First-principles data

SrAl2ZrO6 (P4/mmm) was studied in SCAN, where its lowest zone-center optical phonon frequency (negative if imaginary) equals -247.2 cm^-1.
Within PBE, Mo$_2$Ti$_2$CN (Pm, No. 6) is found to have an average of the 3 shortest interatomic distances from the Mo site of 2.120 Å.
As measured, unstrained HfN (B1, Fm-3m) has a Debye temperature of 421 K (calorimetric, computed per mole of metal atoms only, low-temperature specific heat). As measured, unstrained HfN (Fm-3m) has a C44 of 150 GPa (295 K, neutron scattering). As measured, unstrained HfN (cubic, Fm-3m) has a Poisson's ratio of 0.25. Within PBE, HfN (Fm$\bar{3}$m, No. 225) (on the lattice of InN) is found to have a stiffness matrix element C44 of 97.26 GPa, a Poisson's ratio ν$_H$ in the Hill approximation of 0.231, a longitudinal wave velocity of the polycrystalline aggregate of 5.063 km/s, a polycrystalline shear wave velocity of 2.996 km/s and a θ$_D$ from the mean sound velocity of 420.5 K.
In6Al2N7As (Cm) (+1.12% shear strain between [001] and [010]) was studied in PBE, where its electronic density of states near the Fermi level (within about 0.4 eV) equals 0.059 states/eV per atom, its strain-induced change in total energy equals 0.273 meV/atom and its σ$_{shear}$ equals 0.488 GPa.
Ga4Al2N3As3 (P3m1) was studied in PBEsol, where its E$_f$ equals -0.25 eV per atom.
Within SevenNet-l3i5 (machine-learned potential), ZrMoNi$_6$ (Pmm2, No. 25) is found to have a lowest zone-center optical phonon frequency (negative if imaginary) of 96.62 cm^-1.
GaAlAsSb (R3m, No. 160) was studied in rSCAN, where its cell volume per atom equals 26.1 Å³/atom.
Within LDA, InPbSe2 (P4/mmm) is found to have an electronic density of states near the Fermi level (within about 0.2 eV) of 0.324 states/eV per atom and a ⟨v$_F$⟩ of 5.934 10⁵ m/s.
Within HSE06, a two-dimensional crystal of Ga$_2$Se$_2$Te (remark: doubtful: this k-mesh is coarse for a metal) is found to have an E$_{vac}$ − E$_F$ of 4.90 eV.
Within HSE06@PBE, CaSnPbCl6 (P312) (-1.2% biaxial strain in the (0001) plane) is found to have a computed energy gap of 3.82 eV.
Zr$_2$Sn$_3$Al$_3$ (P$\bar{4}$m2, No. 115) was studied in PET-OMAD-S (machine-learned potential), where its lowest zone-center optical phonon frequency (negative if imaginary) equals -38.01 cm^-1.
Experiment gives unstrained NbN (Fm-3m) a C44 of 117 GPa (295 K, neutron scattering), a Poisson's ratio of 0.26 (sound velocity) and a Debye temperature of 363 K (calorimetric, heat capacity). Experiment gives unstrained NbN (hexagonal epsilon-NbN, P63/mmc) a longitudinal speed of sound of 8.77 km/s (ceramic, 300 K, ultrasonic interferometry) and a transverse speed of sound of 4.91 km/s (ceramic, 300 K, ultrasonic interferometry). Within PBEsol, NbN (Fm-3m) (on the lattice of ZrN) is found to have a stiffness matrix element C44 of 72.38 GPa, a Poisson's ratio ν$_H$ in the Hill approximation of 0.280, a longitudinal wave velocity of the polycrystalline aggregate of 6.550 km/s, a polycrystalline shear wave velocity of 3.619 km/s and a θ$_D$ from the mean sound velocity of 527.2 K.
LiNiAsO$_4$ (I$\bar{4}$, No. 82) was studied in PET-OMat-S (machine-learned potential), where its lowest zone-center optical phonon frequency (negative if imaginary) equals 122.0 cm^-1.
SrMg (Pm$\bar{3}$m, No. 221) (on the lattice of SrHg) was studied in PBE, where its mean nearest-neighbor separation equals 3.481 Å and its average of the 8 shortest interatomic distances from the Mg site equals 3.481 Å.
Pb$_2$HfTiO$_6$ (Pmm2, No. 25) (+1.5% uniaxial strain along [010], other dimensions held) was studied in r2SCANh, where its computed minimum direct band gap equals 3.517 eV.
When unstrained WN (P-6m2) is measured, the volume is 10.23 Å³/atom (diffraction). WN (P6$_3$/mmc, No. 194) (+3% biaxial strain in the (0001) plane) was studied in PBEsol, where its cell volume per atom equals 10.4 Å³/atom.